Calculated properties

Q: What does SevenNet-l3i5 (machine-learned potential) give for Ti4CoCu3 in I4mm (+1.6% biaxial strain in the (001) plane)?
A: The V/N is 14.3 Å^3/atom.

Q: What does PBEsol give for MnRu2Co in I4/mmm, No. 139 (remark: not the ground state)?
A: The net spin moment is 0.19 μB/atom.

Task: estimate the TASK result for NbRu5CoAl5 in I-4m2, No. 119 (pressure: 6 GPa).
Answer: mean density of states in a window of roughly ±0.4 eV centred on E_F 0.481 states/eV per atom

Q: What does PBEsol give for CsSmO2 in R-3m, No. 166 (cell parameters taken from RbSmO2)?
A: The mean density of states in a window of roughly ±0.2 eV centred on E_F is 1.530 states/eV per atom, the mean Fermi velocity ⟨v_F⟩ is 0.572 10⁵ m/s, the spin polarization P close to the Fermi level is 100 % and the highest spin magnetic moment among all atomic sites is 5.025 μB.

Task: estimate the PBEsol+DMFT result for L12 NbAl3.
Answer: highest long-lived on-site d-electron moment in the paramagnetic (PM) phase 0.097 μB, maximum instantaneous local moment of a d shell 1.704 μB and m*/m_band 1.069

Task: estimate the PBEsol result for ordered AlAs0.4Sb0.6 in R-3m, No. 166 (uniaxial strain ∥ [0001]: +1%).
Answer: V/N 21.1 Å^3/atom

Task: estimate the PET-MAD-S 1.6 (machine-learned potential) result for RbBaRhF6 in F-43m, No. 216.
Answer: E_f -2.98 eV atom⁻¹

Task: estimate the HSE06 result for LaFeNb2O7Cl in P4/mmm.
Answer: highest spin magnetic moment among all atomic sites 3.665 μB

Q: What does HSE12s give for BaSr4Y4 in I4/mmm, No. 139 (cell parameters taken from BaSr4Ca4)?
A: The calculated E_gap is 0.00 eV.

Q: What does r2SCAN give for Zr3Ti2VPd2 in C2, No. 5?
A: The mean density of states in a window of roughly ±0.2 eV centred on E_F is 1.111 states/eV per atom.

Task: estimate the PBEsol result for SiSn in I-4m2.
Answer: E_f 0.27 eV atom⁻¹

Task: estimate the r2SCAN result for Mn2IrCo2PdGa2 in P-4m2, No. 115 (pressure: 8 GPa).
Answer: net spin moment 1.17 μB/atom

Q: What does HSE06 give for Pb4SnSe3Te2 in R-3m, No. 166?
A: The unit-cell edge length a is 4.438 angstrom, the cell parameter along the c axis is 54.39 angstrom, the mass density is 7.732 g/cm^3 and the average nearest-neighbour interatomic distance is 3.108 angstrom.

Task: estimate the PBEsol result for Nb6Fe7 in R-3m, No. 166 (pressure: 4 GPa).
Answer: unit-cell edge length a 4.774 angstrom, cell parameter along the c axis 26.16 angstrom, mass density 9.151 g/cm^3, average nearest-neighbour interatomic distance 2.511 angstrom, shortest Nb–neighbor distance in the first coordination shell 2.586 angstrom and maximum first-shell bond length around niobium 3.051 angstrom

Q: What does MS-PBEl give for C17H15AsO4 in P1, No. 1 (remark: doubtful: it includes the strain energy of another functional's geometry)?
A: The E_f is -0.15 eV atom⁻¹.

Task: estimate the PBEsol+DMFT result for LuCo3CuC in P6/mmm, No. 191 (cell parameters taken from LaCo3CuC).
Answer: highest long-lived on-site d-electron moment in the paramagnetic (PM) phase 0.271 μB, maximum instantaneous local moment of a d shell 1.454 μB and m*/m_band 1.526

Q: What does PBEsol give for TaW5Nb in Fmm2?
A: The mean density of states in a window of roughly ±0.2 eV centred on E_F is 0.421 states/eV per atom, the Voigt–Reuss–Hill shear modulus is 125.4 GPa, the Young's modulus E in the Hill approximation is 327.9 GPa, the Poisson's ratio (Hill) is 0.307, the longitudinal sound velocity v_l (polycrystalline) is 5.071 km/s and the transverse elastic wave velocity in the polycrystal is 2.674 km/s.

Q: What does r2SCAN give for CaScSeS in R3m, No. 160?
A: The E_f is -2.13 eV atom⁻¹.

Task: estimate the r2SCAN+rVV10 result for PdAu5Zn4 in Cmmm, No. 65.
Answer: mean density of states in a window of roughly ±0.2 eV centred on E_F 0.267 states/eV per atom

Q: What does PBEsol give for ordered Hf0.5Zr0.5O2 in I41/a, No. 88?
A: The lowest zone-centre optic mode frequency (negative when imaginary) is 85.58 cm-1, the ε_∞ (isotropic average) is 5.365, the direction-averaged n(0) is 2.316 and the birefringence n_∥ − n_⊥ relative to the optic axis is -0.115.

Q: What does LDA give for ordered Zn0.5Cd0.5Te in P-4m2, No. 115?
A: The electron effective mass m* is 0.06 m_e.

Q: What does MACE-MPA-0 (machine-learned potential) give for LiLa2AgO2Te2 in P-4m2, No. 115?
A: The lowest zone-centre optic mode frequency (negative when imaginary) is 49.40 cm-1.

Q: What does PBEsol give for LaZnHfAs3 in P21/m, No. 11?
A: The E_f is -0.93 eV atom⁻¹.

Q: What does PBEsol give for ordered Ca0.5Sr0.5TiO3 in I-42m, No. 121 (pressure: 4 GPa)?
A: The unit-cell edge length a is 5.369 angstrom, the cell parameter along the c axis is 7.775 angstrom, the mass density is 4.733 g/cm^3, the average nearest-neighbour interatomic distance is 2.045 angstrom and the mean bond length between the Ca site and its 12 nearest neighbours is 2.712 angstrom.

Task: estimate the WC result for FeCoPtNi in P2/m, No. 10 ((100) biaxial strain, ε = +2%).
Answer: net spin moment 1.37 μB/atom
In experiments on unstrained Fe0.25Co0.25Ni0.25Pt0.25 (alloy, Fm-3m), the saturation moment per atom is 1.456 μB (50 K, isothermal magnetization curve).

Q: What does LDA give for Ag2HgSiSeTe3 in P1, No. 1 (remark: doubtful: the gap is so narrow that the bands may be crossed or inverted)?
A: The calculated E_gap is 0.11 eV.

Q: What does r2SCAN give for PbCd2ZnSe4 in Cm?
A: The E_f is -0.66 eV atom⁻¹.

Task: estimate the vdW-DF-C09 result for a two-dimensional structure of InSe (uniaxial Δa/a_0 = -0.8%, with a the shortest lattice vector).
Answer: electron affinity 4.31 eV

Q: What does r2SCAN+rVV10 give for Pt4In in Imma, No. 74 (remark: doubtful)?
A: The mean density of states in a window of roughly ±0.2 eV centred on E_F is 0.546 states/eV per atom.

Task: estimate the v2-sregTM result for PbSnZnSe3 in I4mm, No. 107 (pressure: 1 GPa) (remark: doubtful: the average over energy may be far from the value at the Fermi level itself, and can even change the other way).
Answer: mean density of states in a window of roughly ±0.2 eV centred on E_F 0.111 states/eV per atom

Task: estimate the HSE06 result for ordered BeSiP1.5As0.5 in C2, No. 5.
Answer: calculated minimum direct band gap 1.791 eV and hole effective mass m_h* harmonically averaged over directions 0.281 m_e

Task: estimate the rev-vdW-DF2 result for δ-GaSe in P63mc.
Answer: V/N 25.0 Å^3/atom
As measured, it has a volume of 24.41 Å³/atom (diffraction).